Crystal  Symmetry  Case  Theory  Remark  Result  measured
PbHgSSe  Pmm2  -  PET-MAD-S 1.6 (machine-learned potential)  -  volume 27.5 Å³ per atom  -
CoCu  P3m1, trigonal  with the lattice vectors of CoAl  PBE  -  computed band gap 0.00 eV  -
MoS2Se2W  P3m1, trigonal  +1% (0001) biaxial strain  HSE06@PBE  -  computed band gap 1.08 eV  MoS2Se2W (alloy, P63/mmc): optical gap = 1.74 eV (nanostructure, UV-Vis absorbance)
cubic perovskite CaNbO3  Pm-3m  -  LDA  -  computed band gap 0.00 eV  -
GaInSe2  R3m, rhombohedral  -2.4% (0001) biaxial strain  SevenNet-l3i5+D3(BJ) (machine-learned potential)  -  energy relative to the unstrained cell 9.787 meV/atom; mean in-plane stress, positive in tension -2.522 GPa  -
CuAlO2  P4mm  -  PBEsol  -  density 4.849 g/cm³; mean distance to the nearest neighbour 1.935 Å; lattice constant a 3.617 Å; lattice constant c 3.206 Å; mean distance from the Al site to its 4 nearest neighbours 1.810 Å  CuAlO2 (rhombohedral, R-3m): density = 5.104 g/cm³ (X-ray)
α-Sn  Fd-3m  -  r2SCAN  -  volume 35.4 Å³ per atom  volume = 34.19 Å³/atom (diffraction)
CuMnRbS2  I-4m2, tetragonal  -3% (001) biaxial strain  PBE  -  strain normal to the (001) plane 2.192 %  -
NbO4Ta  Cmmm, orthorhombic  -  LDA  doubtful: it includes the strain energy of another functional's geometry  formation energy -2.93 eV per atom  -
Au2PbPSb  Amm2  -  SevenNet-0 (machine-learned potential)  -  formation energy -0.01 eV per atom  -
AlGaP2  P3m1, trigonal  ε_[11-20] = -3%, uniaxial  PBEsol  -  mean transverse strain 0.705 %  -
ReV4W3Zr4  C2/m, monoclinic  ε_[100] = -1%, uniaxial  PBE  -  longest distance from Re to its first shell of neighbours 2.636 Å; mean transverse strain 0.380 %  -
BaHf2O6Pb  P4/mmm, tetragonal  -  PBEsol  -  shear modulus (Hill average) 98.55 GPa; Young's modulus (Hill average) 249.5 GPa; elastic constant C11 350.5 GPa; elastic constant C12 92.87 GPa; elastic constant C13 89.18 GPa  -
CoSiTi  P-62m, hexagonal  -  LDA  -  density of states within about 0.2 eV of the Fermi level 0.767 states/eV per atom  -
CsCu2I3  Cmcm, orthorhombic  +2.25% biaxial (010) strain at constant perpendicular cell length  r2SCAN  -  mean electron effective mass 0.29 electron masses  -
CoGeTi  P-62m, hexagonal  +0.75% (0001) biaxial strain  PBEsol  -  net magnetic moment 0.00 μB per atom  -
BC2Nb  P6_3mc, hexagonal  -  HSEsol  -  computed band gap 0.00 eV  -
AsB2N  P-4m2, tetragonal  -  GFN1-xTB (tight binding)  without LO-TO splitting  highest zone-center phonon frequency 851 cm⁻¹  -
MoS8Sn3  R-3m, rhombohedral  -  PET-MAD-S 1.6 (machine-learned potential)  -  shear modulus (Hill average) 24.97 GPa; Young's modulus (Hill average) 62.21 GPa; elastic constant C11 68.39 GPa; elastic constant C12 22.21 GPa; elastic constant C13 21.84 GPa; elastic constant C33 104.2 GPa  -
T1-phase NaNbO3  Cmcm, orthorhombic  -  PBE  doubtful: it includes the strain energy of another functional's geometry  formation energy -2.50 eV per atom  NaNbO3 (orthorhombic, Pbcm): formation enthalpy = -1287 kJ/mol (298 K)
wurtzite AlSb  -  +2.25% biaxial (0001) strain at constant perpendicular cell length  optB88-vdW  -  mean electron effective mass 0.15 electron masses  unstrained AlSb (F-43m): electron mass = 0.39 m_e (300 K)
HoB2  P6/mmm  +2% biaxial strain in the (0001) plane, other dimensions held  PBE  -  mean distance to the nearest neighbour 2.188 Å; shortest distance from B to its first shell of neighbours 1.922 Å; longest distance from B to its first shell of neighbours 1.922 Å  -
GeSi3O8  C2/m  -  PBE  -  formation energy -2.35 eV per atom  -
CdMgTe2  R3m, rhombohedral  -  PBE  -  volume 35.3 Å³ per atom  -
PtZrTiS6  -  sheet, +3% biaxial strain in its plane  r2SCAN  -  mean electron effective mass 1.04 electron masses  -
P4Si2Sr3  C2/c, monoclinic  -  r2SCAN  -  lowest optical phonon at the zone centre (negative if imaginary) 68.02 cm⁻¹  -
AgAuTe  Cmcm  -  PBEsol  -  bulk modulus 42 GPa  -
As2Ni  C2/c, monoclinic  ε_[001] = +3%, uniaxial  PBE  -  energy relative to the unstrained cell 12.22 meV/atom; uniaxial stress, positive in tension 7.000 GPa  -
MgCr6Al2GaAs3  P-6m2  -0.5% biaxial strain in the (0001) plane  PET-OMAD-S (machine-learned potential)  -  energy relative to the unstrained cell 0.787 meV/atom; mean in-plane stress, positive in tension -1.859 GPa  -
lacunar spinel AlMo4S8  F-43m, cubic  -  r2SCAN  -  net magnetic moment 0.08 μB per atom  -
matlockite-type BaFI  -  ε_[100] = -0.8%, uniaxial  PBEsol+D3(BJ)  doubtful  hole mass (harmonic mean over directions) 0.857 m_e  -
AlIn2Sb3  C222_1, orthorhombic  -  r2SCAN  -  volume 33.2 Å³ per atom  -